When trigonal Hf$_{2}$TiSe$_{3}$Te$_{3}$ in P3m1, trigonal is calculated with N12-SX, the calculated band gap E$_{g}$ is 0.00 eV.
We ran r2SCAN meta-GGA on tetragonal Mg$_{2}$ScCu in I4/mmm, tetragonal and found that its density of states within about 0.2 eV of the Fermi energy is 0.668 states/eV per atom.
When epsilon-tetramanganese nitride is calculated with DFT-LDA, the total magnetic moment per atom is 1.87 μB/atom. In the lab, Mn4N (Pm-3m) shows a saturation moment per atom of 0.2 μB.
We ran OFR2 on cubic TiCuZnAl in F$\bar{4}$3m, cubic and found that its V/N is 13.9 Å³/atom.
We ran r2SCAN meta-GGA on VRuAgAu in Pmmm (remark: doubtful) and found that its E$_{form}$ is 0.14 eV/atom.
We ran PET-MAD-S 1.6+D3(BJ) (machine-learned potential) on zircon-type LuVO4 in I41/amd and found that its V/N is 12.6 Å³/atom. As measured, LuVO4 (I41/amd) has a volume of 12.80 Å³/atom (298 K, diffraction).
When cubic SnS$_{2}$ (tin(IV) sulfide) in Fd$\bar{3}$m, cubic (-3.6% strain along [001], no Poisson relaxation) is calculated with HSE06 hybrid DFT (remark: without LO-TO splitting), the highest optical phonon frequency at Γ is 337 cm⁻¹. Experiment gives unstrained SnS2 (P-3m1) a highest zone-centre phonon of 339 cm⁻¹ (single crystal, room-temperature far-infrared reflectivity).
When hexagonal Sb$_{2}$Te in P$\bar{3}$m1, trigonal (+1.6% uniaxial strain parallel to [1$\bar{1}$00]) is calculated with r2SCAN+D3(BJ), the lowest optical-branch frequency at the BZ center (negative for an imaginary mode) is 24.44 cm⁻¹.
We ran PET-MAD-S 1.6 (machine-learned potential) on trigonal Be$_{3}$Zn$_{3}$S$_{5}$Se in P3m1, trigonal (-2% (0001) biaxial strain) and found that its strain energy is 7.741 meV atom⁻¹ and its mean in-plane stress (negative in compression) is -3.651 GPa.
We ran HSE12 on orthorhombic ZrGe (zirconium monogermanide) in Cmcm, orthorhombic (remark: without LO-TO splitting) and found that its highest optical phonon frequency at Γ is 261 cm⁻¹.
When monoclinic SrZnInCd$_{2}$ in C2, monoclinic is calculated with r2SCAN+rVV10+SOC, the V/N is 24.6 Å³/atom.
When trigonal ordered Mg$_{0.5}$Cd$_{0.5}$S in P3m1, trigonal (-1% uniaxial strain parallel to [1$\bar{1}$00]) is calculated with RS-DDH, the calculated minimum vertical band gap is 3.334 eV.